According to LDA, RuNi (Pm-3m) has a calculated bandgap of 0.00 eV.
At the r2SCAN level, Be5Sc (P6/mmm) shows a calculated bandgap of 0.00 eV.
At the revPBE+D3(BJ) level, AuBiCl4 (Cmmm) (at 1.5 gigapascals) shows a calculated bandgap of 0.95 eV.
According to LDA, Ga5AlN6 (Cm) (-3.6% uniaxial strain along [010], other dimensions held) has a calculated bandgap of 2.22 eV.
At the LDA level, CuCdS2 (P-4m2) (at the lattice parameters of CuZnS2) shows a calculated bandgap of 0.00 eV.
According to HSE06@PBE, KLiAu2S2 (Amm2) (-0.8% equibiaxial strain in (001)) has a calculated bandgap of 2.73 eV.
According to LDA, Cs2GeBrI5 (I4mm) (at the lattice parameters of Cs2SnBrI5) has a calculated bandgap of 0.00 eV.
As measured, unstrained Hf2SSe3 (alloy, P-3m1) has a band gap of 1.35 eV (300 K, optical absorption edge). According to HSE06, Hf2SSe3 (P3m1) (-2% equibiaxial strain in (0001)) has a calculated bandgap of 0.60 eV.
When Ga2PAs (alloy, F-43m) is measured, the band gap is 2.0 eV (300 K). At the HSE06 level, Ga2PAs (C2) shows a calculated bandgap of 1.76 eV.
Measurements on unstrained TlGaTe2 (I4/mcm) find a band gap of 0.84 eV (thermal gap from electrical transport). At the HSE06@PBE level, TlGaTe2 (I4/mcm) (under uniaxial strain of -1.5% in the [001] direction) shows a calculated bandgap of 0.58 eV.
According to B3LYP, RbCdScN2 (P-4m2) (at the lattice parameters of RbMgScN2) has a calculated bandgap of 1.82 eV.
At the HSE06 level, SbTe4 (P4/mcc) (at the lattice parameters of NbTe4) shows a calculated bandgap of 0.00 eV.
As measured, unstrained CuZn (Pm-3m) has a band gap of 0 eV (metallic, no gap). At the PW91 level, CuZn (R-3m) (+0.75% equibiaxial strain in (0001)) shows a calculated bandgap of 0.00 eV.
At the HSE03 level, Ge2BiGaS5 (P3m1) shows a calculated bandgap of 0.64 eV.
At the HSE06 level, MgPb2S2Se (Imm2) (+1.5% biaxial strain in the (100) plane) shows a calculated bandgap of 1.22 eV.
According to PBE, Fe3Ni4 (C2/m) (under biaxial strain of -3% in the (100) plane, other dimensions fixed) has a calculated bandgap of 0.00 eV.